First-principles data

CdPb2Zn2Se5 (R3m), lattice fixed to that of CdHg2Zn2Se5 | PBEsol (remark: without LO-TO splitting) | highest optical phonon frequency at Γ: 249 1/cm
ordered TaSb0.25As1.75 (P1) | SOGGA (remark: doubtful: it includes the strain energy of another functional's geometry) | ΔHf: -0.5 eV per atom
CdZn3SeTe3 (R3m), at 2 GPa | SCAN+rVV10 | atomic volume: 27 Å³/atom
BeCd2ZnTe4 (R3m) | PBEsol | atomic volume: 29 Å³/atom
ScAgTiS4 (Imma) | PBEsol | Voigt–Reuss–Hill shear modulus: 24.84 GPa | E_Hill: 67.80 GPa | VRH Poisson's ratio: 0.365 | polycrystalline longitudinal sound velocity: 5.457 km/s | isotropic aggregate VS: 2.516 km/s | ΘD (elastic): 311.5 K
NbSnPt2Se8 (P2/m) | rVV10 | calculated bandgap: 0.0 eV
HgGeF6 (R-3) | r²SCAN | CBM effective mass: 0.56 m_0
zinc-blende GaN (F-43m), +2.25% uniaxial strain along [111] | PBEsol | lowest q = 0 optical phonon frequency ν_opt (minus sign if imaginary): 513.1 1/cm | mean κ_lat (T = 300 K): 185.7 W m⁻¹ K⁻¹ | in-plane (⊥ c) lattice thermal conductivity at 300 K: 189.2 W m⁻¹ K⁻¹ | c-axis lattice thermal conductivity at 300 K: 178.7 W m⁻¹ K⁻¹ | mean phonon thermal conductivity κph at 300 K, excluding phonon-isotope scattering: 256.4 W m⁻¹ K⁻¹; vs experiment: GaN (P63mc): thermal conductivity 2 W/(cm K) (single crystal, 1e+18 carriers per cm³, in the basal plane, 298 K, n-type, laser flash); unstrained GaN (P63mc): thermal conductivity 200 W/(m K) (along c); unstrained GaN (wurtzite, P63mc): thermal conductivity 2 W/(cm K)
MgCd2ZnTe4 (R3m) | SCAN+rVV10 | atomic volume: 32 Å³/atom
Al3PAs2 (Imm2), P = 8 GPa | r²SCAN | atomic volume: 20 Å³/atom
LaAgTe (P4/nmm), uniaxial strain ε = +0.75% along [100] | r²SCAN | atomic volume: 30 Å³/atom
MoSi (P4/nmm) | r²SCAN | atomic volume: 14 Å³/atom
YNiP2 (I-4m2) | HSE06 | ΘD (elastic): 529.7 K
Au2CuSn (P4/mmm) | PBEsol | bulk elastic modulus: 130 GPa
KMgVO4 (Cmcm) | PBEsol (remark: without LO-TO splitting) | highest optical phonon frequency at Γ: 923 1/cm
CaMg2PAs (P3m1) | PBEsol | bulk elastic modulus: 56 GPa
Ga4PSb3 (P3m1) | PET-OMat-S (machine-learned potential) | lowest q = 0 optical phonon frequency ν_opt (minus sign if imaginary): 35.56 1/cm
PbNi2Sn2O7 (I4/mmm) | r²SCAN (remark: not the ground state) | ΔHf: -1.4 eV per atom
chromium heminitride (P6_3/mmc) | PBEsol | atomic volume: 9 Å³/atom; vs experiment: Cr2N (P-31m): volume 9.97 Å³/atom (diffraction)
Li2ZnGeSe4 (I-42m) | r²SCAN | lattice parameter a: 5.561 Å | length of lattice vector c: 11.90 Å | ρ_calc: 4.220 g/cm^3 | average distance from each atom to its closest neighbor: 2.420 Å; vs experiment: Li2ZnGeSe4 (monoclinic, Pc): density 4.193 g/cm³ (calculated from X-ray cell)
zirconium sulfocarbide MAX phase (P6_3/mmc), biaxial ε∥ = +1.5%, (10-10) plane | PBEsol | atomic volume: 15 Å³/atom; vs experiment: unstrained Zr2CS (P63/mmc): volume 15.12 Å³/atom (diffraction)
Ag4OBrI (I4mm) | TPSS (remark: doubtful: it includes the strain energy of another functional's geometry) | ΔHf: -0.1 eV per atom
AgBi3O6 (P2/m) | PBEsol | mh* (harmonic average over directions): 2.539 m_0 | Voigt–Reuss–Hill shear modulus: 31.35 GPa | E_Hill: 84.00 GPa | VRH Poisson's ratio: 0.340 | polycrystalline longitudinal sound velocity: 3.753 km/s
LaPd4Zn (Cmmm), biaxial ε∥ = -1.5%, (100) plane | SCAN | electronic density of states near the Fermi level (within about 0.2 eV): 0.337 states/eV per atom
Ta4Cr3 (I4/mmm) | PBEsol | ρ_calc: 14.07 g/cm^3 | average distance from each atom to its closest neighbor: 2.646 Å | lattice parameter a: 3.083 Å | length of lattice vector c: 21.85 Å | average distance from the Cr site to its 8 nearest neighbors: 2.656 Å
ordered Mg0.4Cd0.2Zn0.4S (I-4m2) | r²SCAN+D4 (remark: doubtful: it includes the strain energy of another functional's geometry) | ΔHf: -1.2 eV per atom
ZrNbNiSi3 (Amm2) | LDA | electronic density of states near the Fermi level (within about 0.2 eV): 0.510 states/eV per atom
MoPt2Au2 (P-3m1), uniaxial strain ε = -1% along [1-100] | EAM (force field) | strain energy: 0.475 meV per atom | σ_uniaxial (tensile > 0): -0.976 GPa
La4Au3Li (P4/mmm) | PET-OMat-S (machine-learned potential) | atomic volume: 28 Å³/atom
cubic calcium difluoride, uniaxial strain ε = -2% along [110] | r²SCAN (remark: without LO-TO splitting) | highest optical phonon frequency at Γ: 337 1/cm; vs experiment: unstrained CaF2 (fluorite, Fm-3m): highest zone-centre phonon 320 cm⁻¹ (Raman spectroscopy)
TiNbNi2Zn2 (P-3m1), -2% uniaxial strain along [1-100] | r²SCAN | atomic volume: 13 Å³/atom
zinc-blende ZnS (F-43m), +1% biaxial strain in the (111) plane, other dimensions held | r²SCAN | calculated Eg (direct): 2.589 eV; vs experiment: unstrained ZnS (zincblende, F-43m): band gap 3.7 eV (300 K)